{"formula": "In1 O6 Y3", "sg": "Ia-3, #206", "xc": "HSE06", "computed lowest direct bandgap [eV]": 4.06, "computed electronic band gap Eg with SOC included [eV]": 3.99, "experiment": "Y1.5In0.5O3 (alloy, Ia-3): band gap = 4.7 eV (film, UV-vis transmission)"}
{"formula": "Ta6NbW3", "sg": "P21/m", "case": "(010) surface", "xc": "r2SCAN", "vacuum work function [eV]": 4.78}
{"formula": "Ge1 Pt1 S1", "sg": "Pca21, #29", "xc": "DD-r²SCANH with spin-orbit coupling", "excess of the smallest direct bandgap over the fundamental bandgap at the DD-r2SCANH level [eV]": 0.54}
{"formula": "tetragonal lead tetroxide", "xc": "r2SCAN", "clamped-ion permittivity ε∞ computed with the r2SCAN functional": 5.26}
{"formula": "Co1 Hf2 In1", "sg": "C2/m, #12", "case": "(001) surface", "xc": "RPBE", "RPBE adsorption energy of H [eV]": -0.98, "RPBE Ead(OH) [eV]": -2.10, "relative adsorption energy Ead(H) − Ead(OH) at the RPBE level [eV]": 1.12}
{"formula": "Ge11 N16 Zr1", "sg": "Pm, #6", "xc": "r²SCANh", "computed electronic band gap Eg with SOC included [eV]": 3.44, "theoretical density [g/cc]": 5.24, "energy relative to competing phases [meV atom⁻¹]": 49}
{"formula": "O2 Pb3 Sr9", "sg": "P-3m1, #164", "xc": "r2SCAN", "compression modulus [GPa]": 36}
{"formula": "Al1 Ca16 O48 V15", "sg": "P-1, #2", "xc": "r²SCAN+U", "mean atomic volume [Å³ per atom]": 10.7}
{"formula": "TeSe", "sg": "P1", "xc": "r2SCAN", "elastic shear modulus [GPa]": 9, "modulus of elasticity [GPa]": 23}
{"formula": "chalcopyrite CaGeN2", "xc": "r²SCAN+rVV10", "formation energy from the elements [eV per atom]": -0.87}
{"formula": "t-triiron boride", "sg": "I-4, #82", "case": "(110) surface", "xc": "RPBE", "remark": "on (110), next to B and Fe", "dissociative adsorption barrier of gas-phase N2 (RPBE) [eV]": 1.46, "transition-state energy ETS for dissociative adsorption of N2 with the RPBE functional [eV]": 1.46, "RPBE dissociative adsorption energy of N2 (adjacent fragments) [eV]": -0.30}
{"formula": "Ca48 Ge7 Mn1 O64", "sg": "Fm-3m, #225", "xc": "r2SCAN", "formation energy from the elements [eV per atom]": -2.96}
{"formula": "Al3 Fe1 O8 Sr2", "sg": "P21, #4", "xc": "r²SCAN+U", "theoretical density [g/cc]": 3.71, "energy relative to competing phases [meV atom⁻¹]": 22}
{"formula": "Ca2Rh3Si", "sg": "R-3m", "case": "(10-11) surface", "xc": "r2SCAN", "vacuum work function [eV]": 2.59}
{"formula": "Al53 In1 N54", "sg": "R3, #146", "xc": "r2SCAN", "mean atomic volume [Å³ per atom]": 10.5}
{"formula": "rock-salt PbSe", "sg": "Fm-3m", "xc": "r2SCAN", "compression modulus [GPa]": 52, "experiment": "bulk modulus = 47.9 GPa (rock salt, 298 K, high-pressure neutron powder diffraction)"}
{"formula": "Hf4 N4 Ta1", "sg": "I4/m, #87", "xc": "r2SCAN", "elastic shear modulus [GPa]": 158, "modulus of elasticity [GPa]": 395}
{"formula": "Au4 Cu3 In1", "sg": "I4/mmm, #139", "case": "(116) surface", "xc": "r2SCAN", "vacuum work function [eV]": 4.68}
{"formula": "Ge2 Te3", "sg": "P-3, #147", "xc": "HSE06", "computed lowest direct bandgap [eV]": 1.99, "computed electronic band gap Eg with SOC included [eV]": 1.87}
{"formula": "Ge1 Pb1 S2", "sg": "P21/m, #11", "xc": "r²SCAN+rVV10", "magnetization M [Bohr magnetons per atom]": 0.00}
{"formula": "Bi2 Mg1 Te4", "sg": "R-3m, #166", "xc": "rev-vdW-DF2", "magnetization M [Bohr magnetons per atom]": 0.00}
{"formula": "K3SbO4", "sg": "P2/c", "xc": "r2SCAN", "mean atomic volume [Å³ per atom]": 16.2}
{"formula": "Cu24PtTi3Mo4Se32", "sg": "Cm", "xc": "r2SCAN", "formation energy from the elements [eV per atom]": -0.46}
{"formula": "As1 Au1 I1", "sg": "Cmcm, #63", "xc": "r²SCAN+rVV10", "formation energy from the elements [eV per atom]": 0.06}